First-principles data

HISS run on orthorhombic mercury selenide (HgSe) [Cmc21] finished: computed band-gap energy = 0.21 eV; vs experiment: HgSe (F-43m): band gap = 0.0 eV (zero-gap material)
DFT-PBEsol run on CsLi2SbBr6 [R-3] finished: Debye temperature from elastic constants = 135.5 K
GAM run on triclinic Ga4SSeTe4 [P1] finished: heat of formation = -0.40 eV atom⁻¹
DFT (r2SCAN) run on orthorhombic Cr3Nb [Immm], constrained to the VCr3 lattice finished: lowest q = 0 optical phonon frequency ν_opt (minus sign if imaginary) = 231.7 1/cm
r²SCAN+rVV10 run on W2Mo2Ge3Si5 [P4mm] finished: heat of formation = -0.24 eV atom⁻¹
PBEsol+D3 run on tetragonal BaCaH2N2 [I41md] finished: conduction-band effective mass = 0.30 mₑ
SCAN run on orthorhombic Cu2PdTi [Pmmn] finished: density of electronic states g(E) within roughly 0.2 eV on either side of the Fermi level = 0.579 states/eV per atom
DFT (LDA) run on CoB [Pnma], +1.6% biaxial strain in the (001) plane, other dimensions held finished: density of electronic states g(E) within roughly 0.2 eV on either side of the Fermi level = 0.244 states/eV per atom
DFT-PBEsol run on Zr3W3Ge2Si [P-62m] finished: lowest q = 0 optical phonon frequency ν_opt (minus sign if imaginary) = 113.0 1/cm
DFT-PBEsol run on monoclinic BBaLiO3 [C2/m] finished: cell volume per atom = 12.1 Å3/atom; vs experiment: BBaLiO3 (P21/c): volume = 12.03 Å³/atom (diffraction)
MN12-SX run on orthorhombic N3VZn2 [Cmc21], constrained to the Zn2TaN3 lattice finished: computed band-gap energy = 2.47 eV; vs experiment: N3VZn2 (alloy, P63mc): band gap = 2.15 eV (film, optical transmittance edge)
TM run on trigonal C4Sn3Ti [P3m1] finished: heat of formation = 0.48 eV atom⁻¹
MS-B86bl run on AuCu2AsTe4 [I-42m] finished: density of electronic states g(E) within roughly 0.2 eV on either side of the Fermi level = 0.312 states/eV per atom
Stillinger-Weber (force field) run on Cd3Hg3S2Se4 [P3m1] finished: cell volume per atom = 26.9 Å3/atom
DFT (LDA) run on BaLi2Te2 [I4/mmm] finished: computed smallest direct gap = 1.002 eV
DFT-PBEsol run on tetragonal AuHf4Rh [P4/mmm] finished: basal-plane resistivity scaling figure of merit (ρ0λ) = 12.56 10⁻¹⁶ Ω m², (ρλ)_c = 29.77 10⁻¹⁶ Ω m², νH = 0.323, polycrystalline longitudinal sound velocity = 3.984 km/s, polycrystalline shear wave velocity = 2.038 km/s, Debye temperature from elastic constants = 254.7 K